HSE06 gives BaCaBeSb2 (Cmc21) (at 1 GPa) a calculated band gap of 0.58 eV.
r2SCAN+rVV10 predicts that triclinic SnC2N2Te2 (P-1) has an energy of formation of 0.38 eV/atom.
LDA gives hexagonal TiZnGa (P-6m2) a lowest optical phonon at the zone centre (negative if imaginary) of 84.22 cm⁻¹.
PET-MAD-S 1.6 (machine-learned potential) predicts that K2CaH3F (Immm) (remark: without LO-TO splitting) has a top optical phonon of 1304 cm-1.
LDA predicts that monoclinic SnPt3S8 (C2/m) has a mean electron mass of 0.39 m_e.
r2SCAN predicts that HfAs (P4/nmm) (remark: doubtful) has a density of states within about 0.2 eV of the Fermi level of 0.433 states/eV per atom, a mean Fermi velocity of 8.347 10⁵ m/s, a Drude plasma energy (mean over directions) of 6.650 eV, a Drude plasma energy (in the basal plane) of 6.647 eV, a Drude plasma energy (along c) of 6.657 eV and a resistivity times mean free path, ρλ (mean over directions) of 9.874 10⁻¹⁶ Ω m².
PBEsol predicts that tetragonal YTeF (P4/nmm) has an energy of formation of -1.98 eV/atom.
r2SCAN predicts that cubic Rb2ScAgCl6 (Fm-3m) has a volume of 27.8 Å³/atom.
MS1 predicts that Nb3Ru4Cu (I4/mmm) (-3.6% biaxial strain in the (001) plane) (remark: doubtful) has a density of states within about 0.2 eV of the Fermi level of 0.327 states/eV per atom.
PBEsol predicts that cubic CoN (F-43m) (-4.5% uniaxial strain parallel to [110]) has a density of states within about 0.2 eV of the Fermi level of 0.694 states/eV per atom, a mean Fermi velocity of 4.972 10⁵ m/s, an energy relative to the unstrained cell of 10.13 meV/atom and a uniaxial stress, positive in tension of -7.691 GPa.
r2SCAN gives rhombohedral Al2CO (R-3m) (+3% equibiaxial strain in (11-20)) an energy relative to the unstrained cell of 22.69 meV/atom and a mean in-plane stress, positive in tension of 11.45 GPa.
BEEF-vdW predicts that monoclinic VAl (Cm) has an energy of formation of -0.20 eV/atom.
optB86b-vdW predicts that orthorhombic HfGe2 (Cmcm) has a calculated band gap of 0.00 eV. In experiments on HfGe2 (Cmcm), the band gap is 0 eV (a metal, no gap).
r2SCAN predicts that rhombohedral CsAuF6 (R-3) (-1% equibiaxial strain in (10-10)) has an energy relative to the unstrained cell of 0.392 meV/atom and a mean in-plane stress, positive in tension of -0.302 GPa.
r2SCAN+D3(BJ) gives rhombohedral C5N4 (R3c) a lattice constant a of 8.772 Å, a lattice constant c of 11.40 Å, a density of 1.522 g/cm³ and a mean distance to the nearest neighbour of 1.185 Å. Measurements on it find a = 9.062, c = 11.625 Å.
LDA predicts that rhombohedral K3AuSeS (R3c) (remark: doubtful) has a hole mass (harmonic mean over directions) of 2.788 m_e.